First-principles data

- YAgS$_2$ (yttrium silver sulfide) [C2]: DFT-LDA theoretical band gap 1.14 eV
- PtCuAl [P-3m1], (11-20) surface, 6.4 Å film: HSE theoretical band gap 0.00 eV
- Y$_2$Co$_2$Zn intermetallic [Immm], (1 0 0) surface, 4.0-Å-thick slab: GGA-PBEsol theoretical band gap 0.00 eV
- K$_2$MgSnTe$_4$ (potassium magnesium tin telluride) [I$\bar{4}$2m], (1 0 0) surface, 8.6-Å-thick slab: GW (G0W0 from r²SCAN) theoretical band gap 3.61 eV
- GaBiO4 [Cmmm], (100) surface, 9.9 Å film: v2-sregTM theoretical band gap 0.00 eV
- ordered In$_{0.5}$Ga$_{0.5}$S$_{0.5}$Se$_{0.5}$ [Pmn2$_1$]: HSE theoretical band gap 1.90 eV
- Lu$_3$ScH$_4$O$_4$Se$_4$ [Cm]: BEEF-vdW theoretical band gap 1.91 eV
- In2Al3P3Sb2 [R3m], (11-20) surface, 6.2 Å film: HSE theoretical band gap 0.78 eV
- Ti$_3$Co$_2$Ru$_2$Al intermetallic [C2/m]: r²SCAN+rVV10 theoretical band gap 0.00 eV
- CaAg$_3$In intermetallic [I4mm], (1 0 0) surface, 6.2-Å-thick slab: r²SCAN theoretical band gap 0.00 eV
- TaReSi (tantalum rhenium silicide) [P$\bar{6}$2m], (10$\bar{1}$0) surface, 5.9-Å-thick slab: HSE theoretical band gap 0.00 eV [experimental value: bulk TaReSi (Ima2): band gap = 0 eV (a metal, no gap)]
- YS, (001) film, about 11 Å thick, with Gd for the outermost Y: HSE12s theoretical band gap 0.00 eV
- Te(3 1 1) surface [Pm$\bar{3}$m], 9.5-Å-thick slab: WC theoretical band gap 0.00 eV [experimental value: bulk Te (hexagonal, P3121): band gap = 0.33 eV]
- Cs$_2$CuAuCl$_2$Br$_4$(1 0 0) surface [I4/mmm], 14.9-Å-thick slab: HSEsol theoretical band gap 1.60 eV
- Ta$_2$PdAl$_3$ intermetallic [P6$_3$/mmc], (10$\bar{1}$0) surface, 13.4-Å-thick slab: HSE theoretical band gap 0.00 eV
- Na$_2$LiRhH$_6$ (sodium lithium rhodium hydride) [Fm$\bar{3}$m], (1 1 0) surface, 10.2-Å-thick slab: MS-B86bl (remark: doubtful: the run may have ended in a false, metastable or unconverged electronic or spin state) theoretical band gap 3.02 eV